ordered Sn<sub>0.25</sub>Si<sub>0.75</sub> [#160], +4.5% isotropic strain within the (0001) plane / HSE06 hybrid DFT / theoretical direct band gap: 0.488 eV
BeS<sub>2</sub>Zn [#160], +1% isotropic strain within the (0001) plane / AM05 / directionally averaged hole effective mass (harmonic mean): 0.473 m_e / strain energy per atom: 1.891 meV/atom / mean in-plane normal stress in the tension-positive convention: 1.804 GPa
HO<sub>3</sub>PSn, freestanding sheet, uniaxial strain ε<sub>yy</sub> = +0.75%, y in-plane and ⊥ shortest lattice vector / DFT (PBEsol) / electron affinity χ: 2.02 eV
hexagonal WSi2 [P6222] / MACE-MPA-0+D3(BJ) (machine-learned potential) / average volume per atom: 13.1 Å^3/atom [experiment: WSi2 (I4/mmm): volume = 13.48 Å³/atom (diffraction)]
HfO<sub>8</sub>Si<sub>2</sub>Zr [#119], +4.5% isotropic strain within the (001) plane / HSE03 / theoretical direct band gap: 6.153 eV
Ge<sub>5</sub>Nb<sub>2</sub>Ta<sub>2</sub>W [#166] / DFT (PBE) / near-Fermi-level density of states (DOS, window half-width ≈ 0.2 eV): 0.736 states/eV per atom
AgLi<sub>7</sub>O<sub>4</sub> [#10] / DFT (PBEsol) / ΔE<sub>f</sub>: -1.43 eV per atom
CLi<sub>4</sub>O<sub>6</sub>Zr [#5], cell parameters taken from Li<sub>4</sub>TiCO<sub>6</sub> / r2SCAN meta-GGA / theoretical E<sub>gap</sub>: 4.92 eV
spinel MgO<sub>4</sub>V<sub>2</sub> / DFT (PBEsol) (remark: not the ground state) / magnetic moment: 0.56 Bohr magnetons per atom
ordered Ga<sub>0.5</sub>Al<sub>0.5</sub>N [#156] / DFT (PBE) / elastic modulus C<sub>33</sub>: 368.8 GPa / elastic modulus C<sub>44</sub>: 96.93 GPa / ν<sub>VRH</sub>: 0.246 / empirically estimated Vickers hardness: 16.93 GPa / polycrystalline longitudinal sound velocity: 8.487 km s⁻¹ / transverse elastic wave velocity in the polycrystal: 4.925 km s⁻¹
Sr2PbSnF8 [P4mm] / PBE+D3(BJ) / theoretical E<sub>gap</sub>: 3.43 eV
GeTeZr [#129], uniaxially strained by -1.2% along [001] / PET-OMat-S+D3(BJ) (machine-learned potential) / average volume per atom: 20.9 Å^3/atom [experiment: unstrained GeTeZr (P4/nmm): volume = 21.42 Å³/atom (diffraction)]
MgMn<sub>2</sub>S<sub>4</sub> [#227] / DFT-LDA / ΔE<sub>f</sub>: -0.82 eV per atom
HfN<sub>2</sub>Ta [#123] / PW91 (remark: doubtful: it includes the strain energy of another functional's geometry) / ΔE<sub>f</sub>: -1.50 eV per atom
Li5F3Cl2 [R-3m], at 6 GPa / r2SCAN meta-GGA / average volume per atom: 10.3 Å^3/atom
lithium osmate [#167] / r2SCAN+SOC / average volume per atom: 9.8 Å^3/atom
ordered Ge<sub>0.125</sub>Si<sub>0.875</sub> [#215], -3.6% isotropic strain within the (001) plane / PET-MAD-S 1.6 (machine-learned potential) / lowest optical phonon frequency at Γ (imaginary shown as negative): 132.9 cm^-1
21R-carborundum, +1.2% isotropic strain within the (0001) plane / GFN1-xTB (tight binding) / theoretical direct band gap: 2.963 eV [experiment: unstrained SiC (3C, F-43m): smallest direct gap = 6.0 eV (298 K)]
AlB<sub>4</sub>N<sub>4</sub>P [#8] / rev-vdW-DF2 / electron effective mass m*: 0.49 m_e
potassium iodide [#194], under an applied pressure of 3 GPa / DFT (PBE) / average volume per atom: 38.7 Å^3/atom [experiment: KI (Fm-3m) at ambient pressure: volume = 43.78 Å³/atom (diffraction)]
Fe5Co2Pt2Ni [P4/mmm] / DFT (PBEsol) / ΔE<sub>f</sub>: -0.06 eV per atom
copper monoxide, freestanding sheet, +2.4% in-plane uniaxial strain perpendicular to the shortest lattice vector, other dimensions fixed / DFT (PBEsol) / work function Φ: 5.19 eV
Se<sub>4</sub>SnV, freestanding sheet, uniaxial strain ε<sub>yy</sub> = -1%, y in-plane and ⊥ shortest lattice vector / DFT (PBEsol) / lattice parameter a: 3.487 Å / b-axis length: 6.500 Å / average nearest-neighbor distance: 2.523 Å / thickness t measured between outermost atomic centres: 3.137 Å / shortest bond length from Se to its first coordination sphere: 2.472 Å / maximum first-shell bond length around selenium: 2.703 Å
LiCuO2 [C2/m], at 5 GPa / DFT (PBEsol) / maximum first-shell bond length around lithium: 2.076 Å / dilatation ΔV/V: -5.713 %